cubic Mo₆PtAl (No. 200), +1% uniaxial deformation along [001] | DFT-PBEsol | volume: 15 Å³/atom
cubic InAlO₃ (No. 221), pressurized to 9 GPa | MACE-MPA-0 (machine-learned potential) | volume: 10 Å³/atom
fluorite-type PtAl₂ (No. 225) | AM05 | volume: 17 Å³/atom; vs experimental value: volume = 17.20 Å³/atom (diffraction)
Ti2Ag (P63/mmc) | DFT (r2SCAN) (remark: doubtful) | volume: 18 Å³/atom
orthorhombic Cs₂Pb₂Cl₃I₃ (No. 47) | DFT-PBE | volume: 45 Å³/atom
orthorhombic SbSI (No. 62) | DFT (LDA) | volume: 28 Å³/atom; vs experimental value: volume = 29.73 Å³/atom (diffraction)
rhombohedral LiAgCl₂ (No. 166) | DFT-PBE | volume: 20 Å³/atom
Cs2CdPbBr6 (P4/mmm), +1.5% biaxial strain in the (100) plane | DFT (LDA) | volume: 36 Å³/atom
ZrSiO4 (P-4m2) | MACE-MPA-0 (machine-learned potential) | volume: 11 Å³/atom; vs experimental value: ZrSiO4 (I41/amd): volume = 10.97 Å³/atom (diffraction)
cubic Sn₄SeS₃ (No. 221) | DFT-PBEsol | volume: 24 Å³/atom
TiGeSi2N4O2 (P1), +1% uniaxial strain along [010] | PET-OMAD-S (machine-learned potential) | volume: 14 Å³/atom
B20 CoSi (P213), -3% uniaxial strain along [001] | PET-OMat-S (machine-learned potential) | volume: 11 Å³/atom
cubic AlF₃ (No. 221), (001) biaxial strain, ε = -2% | DFT (LDA) | volume: 11 Å³/atom; vs experimental value: unstrained AlF3 (R-3c): volume = 10.90 Å³/atom (diffraction)
hexagonal MnSe (No. 194) | DFT-PBEsol | volume: 18 Å³/atom; vs experimental value: MnSe (P63mc): volume = 24.70 Å³/atom (diffraction)
Ga5AlAs6 (Cm) | DFT-PBEsol | volume: 23 Å³/atom
tetragonal HfZrGe₂O₈ (No. 82) | optB88-vdW | volume: 11 Å³/atom